- Ge9Si in No. 119, biaxially strained by -1.2% in the (001) plane: Tersoff (force field) strain-induced change in total energy 3.164 meV per atom, average of the two in-plane principal stresses (tension taken as positive) -1.920 GPa
- SnTiSr2O6 in No. 87: CHGNet 0.3.0+D3(BJ) (machine-learned potential) atomic volume 12.7 Å^3/atom
- L12 Cu3Pt: EAM (force field) longitudinal wave velocity of the polycrystalline aggregate 4.135 km s⁻¹, v_t (polycrystal) 1.952 km s⁻¹, elastic-constant Debye temperature T_D 287.2 K
- Cu2O in Pn-3m, -1.2% biaxial strain in the (111) plane: optB88-vdW strain-induced change in total energy -0.159 meV per atom, average of the two in-plane principal stresses (tension taken as positive) 0.088 GPa
- NiFeO2 in No. 166: PET-OMat-S (machine-learned potential) atomic volume 10.0 Å^3/atom
- NbSi5C6 in No. 156: SevenNet-0 (machine-learned potential) atomic volume 11.1 Å^3/atom
- Pd2KO3 in No. 166, biaxially strained by +0.5% in the (0001) plane: PET-OMat-S (machine-learned potential) strain-induced change in total energy 0.413 meV per atom, average of the two in-plane principal stresses (tension taken as positive) 0.757 GPa
- wurtzite GaAs in P63mc: GW (G₀W₀@PBE) calculated direct gap E_g,dir 0.577 eV [experiment: GaAs (F-43m): band gap = 1.37 eV (surface-barrier photoresponse)]